Calculated properties

| Crystal | Space group | System | Method | Remark | V/N [Å³/atom] | observed |
|---|---|---|---|---|---|---|
| A15 V3Ge | Pm-3n | under uniaxial strain of +2.4% in the [110] direction | SCAN+rVV10 | - | 13.2 | unstrained V3Ge (Pm-3n): volume 13.65 Å³/atom (diffraction) |
| CdHgZn2Te4 | P-42m | - | HSE06 | - | 32.0 | - |
| tetragonal WPtAu | P4/nmm | - | EAM (force field) | doubtful: it relaxed to a cell whose proportions differ from the given one's by over 8% | 16.5 | - |
| InCdBiBr5Cl | P1 | - | r²SCAN | - | 35.5 | - |
| triclinic InBiTa2O8 | P-1 | - | r²SCAN | - | 12.7 | - |
| trigonal SrCa2P2 | P-3m1 | - | SevenNet-l3i5 (machine-learned potential) | - | 28.8 | - |
| Ni2SnO4 | Fd-3m | - | HSE06 | not the ground state | 11.1 | - |
| tetragonal Hf3Cu | P4/mmm | - | PET-OMat-S (machine-learned potential) | - | 19.5 | - |
| trigonal CaAl2C2 | P-3m1 | - | PBEsol | - | 12.9 | - |
| CaGe2Te3 | Immm | - | PET-OMat-S (machine-learned potential) | - | 29.4 | - |
| wurtzite cadmium(II) sulfide | - | under uniaxial strain of -2% in the [0001] direction | AM05 | - | 24.9 | unstrained CdS (P63mc): volume 25.12 Å³/atom (diffraction) |
| cubic niobium stannide | - | - | PBEsol | - | 18.1 | volume 18.64 Å³/atom (diffraction) |
| rhombohedral ordered Ga0.4Al0.6P | R3m | at a pressure of 1 GPa | r²SCAN | - | 20.2 | - |
| hexagonal ordered W0.8Mo0.2C | P-6m2 | - | PBEsol | - | 10.3 | - |
| InTe | C2/m | - | r2SCAN+rVV10 | - | 35.9 | InTe (Fm-3m): volume 29.22 Å³/atom (diffraction) |
| monoclinic ordered Ga0.75Al0.25As0.25Sb0.5P0.25 | Pm | - | r²SCAN | - | 25.0 | - |
| orthorhombic K3F2Cl | Immm | - | r²SCAN | - | 23.8 | - |
| cubic Mg3NBi | Pm-3m | - | LDA | - | 16.4 | - |
| TiPt5P | P4/mmm | - | PET-OMat-S (machine-learned potential) | - | 15.5 | - |
| tetragonal Hf4Cr | I4/m | - | HSE12s | - | 20.7 | - |
| tetragonal ordered Cd0.8Zn0.2S | I-4m2 | - | rev-vdW-DF2 | - | 24.5 | - |
| NaLi2MoF6 | R-3 | +1.5% uniaxial strain along [0001] | MACE-MPA-0 (machine-learned potential) | - | 13.1 | - |
| NaScTe2 | P63/mmc | - | BEEF-vdW | - | 30.1 | - |
| Al2PAs | P-4m2 | - | r²SCAN | - | 21.6 | - |
| CuAg7P4 | P-43m | - | PBEsol | - | 17.3 | - |
| hexagonal ordered Fr3SeI0.5Br0.5 | P-6m2 | - | PBEsol | - | 56.1 | - |
| orthorhombic ZrNbSi | Ima2 | - | r²SCAN | - | 17.7 | - |
| rhombohedral Ba2CaZn3O3S3 | R3 | - | r²SCAN | - | 19.8 | - |
| cubic Mo3Cu | Pm-3n | - | EAM (force field) | - | 15.5 | - |
| hexagonal YFI2 | P63/mmc | - | r2SCAN+D3(BJ) | - | 28.1 | - |
| tetragonal HfAlC2 | P4/mmm | - | PBEsol | - | 11.2 | - |
| monoclinic ordered AgInTe0.5Se1.5 | C2 | - | HSE06 | - | 29.7 | - |